| Compound | Symmetry | System | measured | Theory | Remark | Result |
|---|---|---|---|---|---|---|
| CoFe2O4 | Fd-3m, No. 227 | - | - | WC | - | density of states within about 0.4 eV of the Fermi energy 0.780 states/eV per atom; spin polarization around the Fermi energy -90.84 %; highest spin moment of any atom 2.106 Bohr magnetons |
| AgGaSSe | - | sheet, on the lattice of InGaSSe | - | GGA-PBE | - | density of states within about 0.2 eV of the Fermi energy 0.590 states/eV per atom |
| β-TeO3 | - | - | - | GGA-PBE | doubtful | mean clamped-ion dielectric constant 5.497; orientationally averaged refractive index in the long-wavelength limit 2.345 |
| 4H-SiC | - | P63mc symmetry prior to optimization | SiC (R3m): volume 10.33 Å³/atom (diffraction) | MEAM (force field) | - | volume 10.4 A^3/atom |
| MgCd2Te3 | P3m1, No. 156 | (0001) in-plane biaxial strain of +2% | - | GGA-PBEsol | - | min. optical phonon freq. at Γ (imag. as negative) 24.22 cm-1 |
| wurtzite GaN | P63mc, No. 186 | ε_[1-100] = -2.4%, uniaxial | - | optB88-vdW | - | elastic strain energy 5.827 meV atom⁻¹; tension-positive uniaxial stress -6.381 GPa |
| RuCo5 | Amm2, No. 38 | (100) in-plane biaxial strain of +3% | - | SevenNet-l3i5 (machine-learned potential) | - | elastic strain energy 23.20 meV atom⁻¹; mean biaxial stress (tension positive) 9.991 GPa |
| ordered Hg0.8Zn0.2Se | R3m, No. 160 | (0001) in-plane biaxial strain of -0.5% | - | GGA-PBEsol | - | lattice parameter a 4.248 angstrom; lattice constant c 52.77 angstrom; mass density 7.627 g cm⁻³; average nearest-neighbor distance ⟨dNN⟩ 2.588 angstrom; min. Zn–1NN distance 2.440 angstrom; first-shell Zn bond distance (max.) 2.540 angstrom |
| IrRhAg6 | P-6m2, No. 187 | - | - | PET-OMAD-S (machine-learned potential) | - | min. optical phonon freq. at Γ (imag. as negative) 80.21 cm-1 |
| ordered Ta1.5Nb1.5Br8 | Cm, No. 8 | (001) in-plane biaxial strain of +1% | - | rev-vdW-DF2 | - | volume 26.1 A^3/atom |
| TiCr2Ge6 | C222, No. 21 | - | - | rSCAN | doubtful: it includes the strain energy of another functional's geometry | formation energy per atom 0.00 eV atom⁻¹ |
| SrRuO3 | I4/mcm | +1% uniaxial strain along [110] | unstrained SrRuO3 (orthorhombic perovskite, Pnma): density 6518 kg/m³ | GGA-PBE | - | lattice parameter a 5.583 angstrom; lattice constant c 8.017 angstrom; mass density 6.291 g cm⁻³; average nearest-neighbor distance ⟨dNN⟩ 2.117 angstrom; min. O–1NN distance 1.996 angstrom; first-shell O bond distance (max.) 2.017 angstrom |
| ordered Zr0.75Hf0.25O2 | Amm2, No. 38 | -3% strain along the [100] axis, no transverse cell relaxation | - | GGA-PBE | - | theoretical smallest direct gap 4.231 eV |
| Ta2Nb2CN3 | P-6m2, No. 187 | (0001) in-plane biaxial strain of +1.6% | - | GGA-PBE | - | mean biaxial stress (tension positive) 5.327 GPa |
| TiNbN2 | C2/m, No. 12 | +1.6% strain along the [100] axis, no transverse cell relaxation | - | PET-OMAD-S (machine-learned potential) | - | elastic strain energy 3.230 meV atom⁻¹; tension-positive uniaxial stress 6.443 GPa |
| HAlO2 | Pmn21 | - | - | GGA-PBEsol | - | theoretical Eg 6.03 eV |